rSCAN run on molybdenum(IV) sulfide, nanosheet, two monolayers stacked with a 180° twist, sulfur above molybdenum finished: IP = 5.67 eV
PET-OMat-S (machine-learned potential) run on Ni3SeS in R32, m/n superlattice, m = 2, n = 2 finished: bulk modulus B = 115 GPa
DFT-PBE run on L10 NiFe in P4/mmm finished: volume per atom = 11.3 Å³ per atom [measured: volume 11.49 Å³/atom (diffraction)]
DFT-PBE run on NiPdGeSi in Pm, m/n superlattice, m = 2, n = 2 finished: mean Pd–neighbor distance (6 nearest neighbors) = 2.548 angstrom, mean Ni–neighbor distance (6 nearest neighbors) = 2.424 angstrom
rev-vdW-DF2 run on WMoSe2S2 in P3m1, 4 + 4 superlattice finished: volume per atom = 19.3 Å³ per atom
SevenNet-l3i5 (machine-learned potential) run on FeRuSiP in Pm, m/n superlattice, m = 1, n = 1 finished: enthalpy of formation = -0.59 eV atom⁻¹
DFT-PBEsol run on GaAlSb2 in Cm finished: density ρ = 4.878 g/cm3, mean distance to the closest neighbouring atom = 2.654 angstrom, cell parameter a = 14.40 angstrom, unit-cell edge length b = 4.345 angstrom, unit-cell edge length c = 7.520 angstrom, interaxial angle β in the conventional cell = 100.1 °
DFT-PBE run on TiHfCN in P4/mmm finished: average DOS within approximately ±0.4 eV of the Fermi level = 0.310 states/eV per atom
DFT-PBEsol run on ordered BaTe0.5Se0.5 in P4/nmm, m/n superlattice, m = 2, n = 2 finished: volume per atom = 38.9 Å³ per atom
DFT-HSE06 run on indium monosulfide, nanosheet, bilayer, 0° twist, S atop S finished: theoretical Eg = 2.42 eV
DFT-r2SCAN run on Sr2ZrTiO6 in P4/mmm, m/n superlattice, m = 1, n = 1 finished: theoretical Eg = 2.22 eV
DFT-PBEsol run on Cs2SnPbCl6 in P4/mmm, m/n superlattice, m = 1, n = 1 finished: CBM effective mass = 0.20 m₀
TPSS run on Sc2AlN3 in Immm (remark: doubtful: it includes the strain energy of another functional's geometry) finished: enthalpy of formation = -1.69 eV atom⁻¹
HSE06@PBE run on bismuth trisulfide, nanosheet, double layer, interlayer rotation 180°, S–S eclipsed across the interface finished: theoretical smallest valence-to-conduction band gap at the same k-point = 1.671 eV
PET-OMAD-S (machine-learned potential) run on HfTiZr2N4 in P-6m2, m/n superlattice, m = 1, n = 1 finished: bulk modulus B = 243 GPa
DFT (LDA) run on tungsten disulphide, nanosheet, 2L, parallel, top-layer S over bottom-layer W (remark: doubtful) finished: electron affinity χ = 3.82 eV
PBE+D3(BJ) run on BiSbS3, nanosheet finished: enthalpy of formation = -0.34 eV atom⁻¹
DFT-r2SCAN run on FeCoNi in I4mm finished: total magnetic moment per atom = 1.76 μB/atom [measured: Fe0.3333Co0.3333Ni0.3333 (alloy, Fm-3m): saturation moment per atom 1.7 μB (5 K, SQUID magnetometry)]
DFT (LDA) run on ZnMnSeS in P3m1, m/n superlattice, m = 4, n = 4 (remark: doubtful: the gap is so narrow that the bands may be crossed or inverted) finished: theoretical Eg = 0.13 eV
PET-OMAD-S (machine-learned potential) run on CuGaSeS in P-4, 2 + 2 superlattice finished: bulk modulus B = 74 GPa
PBE+D3(BJ) run on tin(IV) sulfide, nanosheet, bilayer, 0° twist, S atop S finished: IP = 6.73 eV
DFT (LDA) run on A15 trivanadium silicide in Pm-3n (remark: doubtful) finished: average DOS within approximately ±0.4 eV of the Fermi level = 1.164 states/eV per atom
revPBE run on ordered Sc0.5In0.5N in P3m1, m/n superlattice, m = 3, n = 3 finished: direction-averaged hole mass mh (harmonic mean) = 0.588 m₀
DFT-PBE run on AgAuCuIn in Pmm2, 2 + 2 superlattice finished: enthalpy of formation = 0.00 eV atom⁻¹